DFT results

Q: What does PBE+U give for Cs$_4$Fe$_3$HgF$_{12}$ (#166)?
A: The E$_f$ is -2.63 eV per atom.

Q: What does PBEsol give for ZrTi3Si2Ge2 (Pmm2)?
A: The E$_f$ is -0.56 eV per atom.

Q: What does MACE-MPA-0+D3(BJ) (machine-learned potential) give for SiO2 (Ima2)?
A: The E$_f$ is -2.97 eV per atom.
Measurements on SiO2 (phase not stated) find a formation enthalpy of -217.7 kcal/mol (298 K, crystalline).

Q: What does PBE give for Ca$_2$RhVO$_6$ (#123)?
A: The E$_f$ is -2.14 eV per atom.

Task: estimate the PBE+D3(BJ) result for SiSe$_2$ (#14).
Answer: E$_f$ -0.40 eV per atom
In experiments on SiSe2 (Ibam), the formation enthalpy is -180 kJ/mol (298 K, thermochemical tables).

Task: estimate the LAK result for In2AlP3 (P-3m1) (P3m1 order with 33% unlike pairs) (remark: doubtful: it includes the strain energy of another functional's geometry).
Answer: E$_f$ -0.10 eV per atom

Q: What does PBE give for LiGaHf$_2$O$_6$ (#123)?
A: The E$_f$ is -2.25 eV per atom.

Q: What does PET-MAD-S 1.6 (machine-learned potential) give for In2GaSb3 (Imm2)?
A: The E$_f$ is -0.23 eV per atom.

Task: estimate the LDA result for K$_3$IBr$_2$ (#164).
Answer: E$_f$ -1.99 eV per atom

Q: What does rev-vdW-DF2 give for Ti2PtSe2Te4 (P3m1)?
A: The E$_f$ is -0.70 eV per atom.

Q: What does PBEsol give for ordered In$_{0.5}$Ga$_{0.5}$Sb (#156)?
A: The E$_f$ is -0.08 eV per atom.

Task: estimate the PBE result for TaVS5 (Pm).
Answer: E$_f$ -0.49 eV per atom

Q: What does MS2 give for TaNb2VO10 (Pm) (remark: doubtful: it includes the strain energy of another functional's geometry)?
A: The E$_f$ is -2.60 eV per atom.

Task: estimate the PBEsol result for LiTiPt$_2$ (#225).
Answer: E$_f$ -0.80 eV per atom

Q: What does MACE-MPA-0 (machine-learned potential) give for ZrMoN2 (P-6m2)?
A: The E$_f$ is -0.80 eV per atom.

Q: What does MS2 give for Ti2PtNiSi4 (Pm) (remark: doubtful: it includes the strain energy of another functional's geometry)?
A: The E$_f$ is -0.36 eV per atom.

Q: What does LDA give for NaCuCl$_2$ (#156)?
A: The E$_f$ is -1.22 eV per atom.

Q: What does PBEsol give for MgPbSSe (#156)?
A: The E$_f$ is -0.76 eV per atom.

Task: estimate the r2SCAN result for SnSi$_2$CGe$_2$ (#119).
Answer: E$_f$ 0.43 eV per atom

Q: What does PBEsol give for TiNb (#59)?
A: The E$_f$ is 0.10 eV per atom.

Q: What does PBE give for V$_4$Ir$_7$Ge$_6$ (#229)?
A: The E$_f$ is -0.25 eV per atom.

Q: What does PBE give for Y$_3$VAu$_5$ (#148)?
A: The E$_f$ is -0.68 eV per atom.

Q: What does PET-OMat-S (machine-learned potential) give for CdHgZn2Te4 (I-4)?
A: The E$_f$ is -0.39 eV per atom.

Task: estimate the PBEsol result for CoCuGe2 (Pnnm).
Answer: E$_f$ -0.10 eV per atom

Q: What does rev-vdW-DF2 give for YAl$_2$N$_3$ (#71)?
A: The E$_f$ is -1.37 eV per atom.

Task: estimate the MACE-MPA-0 (machine-learned potential) result for Ca$_3$AsTaO$_7$ (#107) (remark: doubtful: it includes the strain energy of another functional's geometry).
Answer: E$_f$ -2.64 eV per atom

Task: estimate the PET-OMat-S (machine-learned potential) result for trigonal NbReSTe₃ (P3m1) (remark: doubtful: it includes the strain energy of another functional's geometry).
Answer: E$_f$ -0.20 eV per atom

Task: estimate the r2SCAN result for hexagonal Mn₂RuCoGe₂ (P-6m2) (remark: doubtful: it includes the strain energy of another functional's geometry).
Answer: E$_f$ -0.15 eV per atom

Q: What does rSCAN give for Mg$_5$Zn$_2$S$_7$ (#71) (remark: doubtful: it includes the strain energy of another functional's geometry)?
A: The E$_f$ is -1.39 eV per atom.

Q: What does MS2 give for Sn2Ge3Si3 (P3m1) (remark: doubtful: it includes the strain energy of another functional's geometry)?
A: The E$_f$ is 0.13 eV per atom.

Task: estimate the PET-MAD-S 1.6 (machine-learned potential) result for GeBiGaSe$_4$ (#119).
Answer: E$_f$ -0.21 eV per atom

Task: estimate the MACE-MPA-0 (machine-learned potential) result for Sn4As (I4/mmm).
Answer: E$_f$ 0.08 eV per atom